Simulation summary

1. BS2 (P21/c), Te substituting for S (site 2 of 4), 3.12% Te: r2SCAN+D3(BJ) length of lattice vector a 6.897 Å, cell parameter along the b axis 10.53 Å, unit-cell parameter c 7.782 Å, average distance from the impurity site to its closest neighbour 2.138 Å, relative change in volume per atom 1.573 %
2. orthorhombic O2 Si1 (Ibam, orthorhombic): r2SCAN meta-GGA length of lattice vector a 4.838 Å, cell parameter along the b axis 10.76 Å, unit-cell parameter c 8.932 Å
3. Fe7Al4Ge6 (Im-3m): r2SCAN meta-GGA (remark: doubtful) length of lattice vector a 7.695 Å
4. D019 Ti3Sn (P63/mmc), Mn substituting for Sn, 16.7% Mn: r2SCAN meta-GGA (remark: doubtful: the cells may be in different spin or electronic states, so their differences needn't come from the stated change) length of lattice vector a 5.865 Å, unit-cell parameter c 4.789 Å, mean dopant-site bond length (CN = 12) 2.883 Å, relative change in volume per atom 0.032 %
5. orthorhombic BaTiO₃: r2SCAN meta-GGA length of lattice vector a 3.975 Å, cell parameter along the b axis 5.703 Å, unit-cell parameter c 5.727 Å [experiment: a = 3.99, b = 5.669, c = 5.682 Å (diffraction, on the paper's own axes)]
6. monoclinic Cd1 Ga1 In1 Se2 Te2 (C2, monoclinic): HSE06 hybrid DFT length of lattice vector a 8.578 Å, cell parameter along the b axis 11.50 Å, unit-cell parameter c 6.160 Å
7. rhombohedral C1 Ga1 Mo2 (R3m, rhombohedral), substitutional N impurity at the C site, 1 out of 7: r2SCAN meta-GGA length of lattice vector a 3.012 Å, unit-cell parameter c 20.02 Å, mean dopant-site bond length (CN = 6) 2.118 Å, relative change in volume per atom -0.281 %
8. ZnWO4 (P2/c), V substituting for Zn, 1 in 4: r2SCAN meta-GGA length of lattice vector a 4.675 Å, cell parameter along the b axis 5.717 Å, unit-cell parameter c 4.955 Å, mean dopant-site bond length (CN = 6) 2.070 Å, relative change in volume per atom 0.006 %
9. tetragonal Ag2 La5 Zn1 (I4/mcm, tetragonal): r2SCAN meta-GGA length of lattice vector a 8.652 Å, unit-cell parameter c 12.48 Å
10. orthorhombic Au1 Cu5 Sn2 (Amm2, orthorhombic): r2SCAN meta-GGA length of lattice vector a 4.291 Å, cell parameter along the b axis 5.722 Å, unit-cell parameter c 9.805 Å
11. Ba2SrB2O6 (R-3m), Zn substituting for B, 1 in 8: r2SCAN meta-GGA length of lattice vector a 5.585 Å, unit-cell parameter c 18.75 Å, mean dopant-site bond length (CN = 3) 1.796 Å, relative change in volume per atom 2.225 %
12. hexagonal Sn6 V6 Y1 (P6/mmm, hexagonal), substitutional Sb impurity at the Sn site (6-fold site), 1 out of 18: r2SCAN meta-GGA length of lattice vector a 5.480 Å, unit-cell parameter c 9.196 Å, mean dopant-site bond length (CN = 6) 2.770 Å, relative change in volume per atom -0.118 %